DFT results

Crystal & Symmetry & Theory & Energy of formation [eV/atom] & measured \\
\hline
NbS & P-6m2, no. 187 & r2SCAN & -1.07 & - \\
Hf₂OsZn & Fm-3m, no. 225 & PBEsol & -0.37 & - \\
NbW₉ & R-3m, no. 166 & r2SCAN & -0.03 & - \\
ZnIn₅Zr₂O₁₂ & R3, no. 146 & r2SCAN & -2.23 & - \\
ZrTa₃Re₄ & P4/mmm, no. 123 & r2SCAN & -0.44 & - \\
Zr9O10 & C2 & r2SCAN & -3.00 & - \\
LaPtBeO & P4/nmm & PBEsol & -1.84 & - \\
Ca₂HfGeO₆ & Cmc2₁, no. 36 & r2SCAN & -3.07 & - \\
PbMg₂O₄ & Imma, no. 74 & r2SCAN & -2.09 & - \\
V₂B & I4/mcm, no. 140 & r2SCAN & -0.61 & - \\
YSc2Te3 & P63/mmc & r2SCAN+rVV10 & -1.37 & - \\
WO₃ & Pnma, no. 62 & r2SCAN & -2.23 & WO3 (P21/c): formation enthalpy = -842.9 kJ/mol \\
RaLaFe₂O₅ & Pmma, no. 51 & r2SCAN+U & -2.55 & - \\
Sc₃SnN & Pm-3m, no. 221 & r2SCAN & -1.29 & - \\
Ca4Hf3GeO12 & P-1 & r2SCAN & -3.35 & - \\
Sc₂Hf₄Al₃ & P6₃/mcm, no. 193 & PBEsol & -0.25 & - \\
ZrCoNi₂Be₂ & Cmmm, no. 65 & r2SCAN & -0.39 & - \\
La2Zr2Cu2O & I4/mmm & r2SCAN & -0.99 & - \\
Li₂SrHfO₄ & I-42m, no. 121 & r2SCAN & -2.94 & - \\
monoclinic HfO2 & P21/c & r2SCAN & -3.80 & formation enthalpy = -1144.7 kJ/mol, or -3.9547 eV/atom (monoclinic, 298 K) \\
Hf₄Ir₂In₅ & P2/m, no. 10 & r2SCAN & -0.55 & - \\
TeO₃ & R32, no. 155 & r2SCAN+rVV10 & -0.98 & TeO3 (R-3c): formation enthalpy = -0.911 eV/atom \\
Ti₄V₅Mo₃B₈C₄ & Amm2, no. 38 & r2SCAN & -0.81 & - \\
Sc₂NbMoC₃H & R3m, no. 160 & r2SCAN & -0.66 & - \\